Calculated properties

C-type Lu₂O₃; r2SCAN+D4; lattice parameter a 10.338 Å [experiment: a = 10.37 Å (cubic)]
type-II clathrate Na₃Si₁₇; r2SCAN+D3; lattice parameter a 14.647 Å [experiment: a = 14.712 Å (clathrate-II, 300 K, synchrotron powder XRD)]
orthorhombic C₃Cr₇; BEEF-vdW; lattice parameter a 4.504 Å; cell parameter along the b axis 6.921 Å; c lattice constant 12.071 Å [experiment: a = 4.526, b = 7.01, c = 12.142 Å (diffraction, on the paper's own axes)]
skutterudite IrSb₃; LDA; lattice parameter a 9.219 Å [experiment: a = 9.251 Å (skutterudite)]
HgCr2S4 (Fd-3m); HSE06; lattice parameter a 10.292 Å [experiment: a = 10.256 Å (normal cubic spinel, 300 K, powder XRD)]
willemite-type GeO₄Zn₂; rVV10; lattice parameter a 14.466 Å; c lattice constant 9.680 Å [experiment: a = 14.233, c = 9.526 Å (undoped, XRD Rietveld refinement)]
HoB2 (P6/mmm); BEEF-vdW; lattice parameter a 3.280 Å; c lattice constant 3.834 Å [experiment: a = 3.281, c = 3.811 Å (hexagonal)]
orthorhombic I; r2SCAN+D3; lattice parameter a 7.453 Å; cell parameter along the b axis 4.572 Å; c lattice constant 9.778 Å [experiment: a = 4.79 Å (oC8, on the paper's own axes)]
orthorhombic CaO₃Sn; AM05; lattice parameter a 5.691 Å; cell parameter along the b axis 7.898 Å; c lattice constant 5.512 Å [experiment: a = 3.93 Å (E2_1 (perovskite type), on the paper's own axes)]
InNaO₆Te₂ (Pbca); optB88-vdW; lattice parameter a 8.219 Å; cell parameter along the b axis 13.748 Å; c lattice constant 10.772 Å [experiment: a = 8.265, b = 13.568, c = 10.673 Å (298 K, diffraction, on the paper's own axes)]
cubic SZn; r2SCAN-L; lattice parameter a 5.399 Å [experiment: a = 5.42 Å (zinc blende, 300 K)]
CuGeLa₃Se₇ (P6₃); r2SCAN+D4; lattice parameter a 10.733 Å; c lattice constant 6.164 Å [experiment: a = 10.725 Å (hexagonal)]
alpha-GeS; OFR2; lattice parameter a 10.436 Å; cell parameter along the b axis 3.607 Å; c lattice constant 4.380 Å [experiment: a = 10.44, b = 3.65, c = 4.3 Å (diffraction, on the paper's own axes)]
α-Na₃PS₄; r2SCAN+rVV10; lattice parameter a 6.870 Å; c lattice constant 7.051 Å [experiment: a = 6.952, c = 7.076 Å (tetragonal, diffraction)]
Heusler Fe₂SnV; HSE06; lattice parameter a 6.109 Å [experiment: a = 5.959 Å (diffraction)]
rock-salt STh; rVV10; lattice parameter a 5.781 Å [experiment: a = 5.68 Å (rock-salt)]